| formula | symmetry | functional | volume [Å³ per atom] | experiment |
|---|---|---|---|---|
| FeRhO4 | Cmmm | r²SCAN | 9.9 | - |
| monoclinic In1 O4 Ru1 | P2/c | r²SCAN | 11.6 | - |
| cubic C1 Nb3 Ni3 | Fd3̄m | r²SCAN | 12.9 | - |
| tetragonal Ce1 Ge1 Ti1 | P4/nmm | r²SCAN | 22.7 | - |
| monoclinic Ag1 Ga1 S1 Se1 | Cc | r²SCAN | 23.1 | - |
| orthorhombic Cr1 Ge2 Sc1 | Pbam | r²SCAN | 16.7 | - |
| orthorhombic In1 La1 Sr1 | Pnma | r²SCAN | 35.0 | - |
| trigonal As2 Mn1 O6 | P3̄1m | r2SCAN+U | 10.5 | - |
| monoclinic Cd2 Se1 Te3 Zn2 | C2 | r2SCAN+rVV10 | 29.6 | - |
| FeNb2O6 | Pbcn | r2SCAN+U | 11.6 | volume = 11.47 Å³/atom (diffraction) |
| trigonal Co3 Ge2 Mn1 | P3̄m1 | r²SCAN | 11.7 | - |
| orthorhombic Na2 Pd1 Se2 | Cmc2₁ | HSE06+D3 | 20.8 | - |
| Hf2Ti3Ga4 | P21/c | r²SCAN | 17.2 | - |
| FeAl6Ge2 | P-62m | r²SCAN | 15.8 | - |
| Hf3GeO8 | I-42m | r2SCAN+rVV10 | 10.7 | - |
| D023 HfAl3 | I4/mmm | revTPSS | 16.8 | - |
| monoclinic K3 Si1 Te3 | C2/m | r²SCAN | 37.8 | volume = 37.13 Å³/atom (diffraction) |
| hexagonal Al3 Co1 Hf2 | P6₃/mmc | r²SCAN | 16.1 | - |
| trigonal Ag1 Cd1 Na1 Se2 | P3m1 | r²SCAN | 24.2 | - |
| monoclinic Ag1 Cd1 In1 Se3 | Cm | r2SCAN+rVV10 | 27.9 | - |
| HP3-silicon disulfide | - | r²SCAN | 22.4 | volume = 21.34 Å³/atom (diffraction) |
| monoclinic Br8 Ca3 K2 | C2/m | r2SCAN+rVV10 | 35.7 | - |
| orthorhombic Hf1 Mn1 Mo1 | Imma | r²SCAN | 16.5 | - |
| orthorhombic Cd1 Cr2 S3 Se1 | Imm2 | HSE06 | 20.2 | - |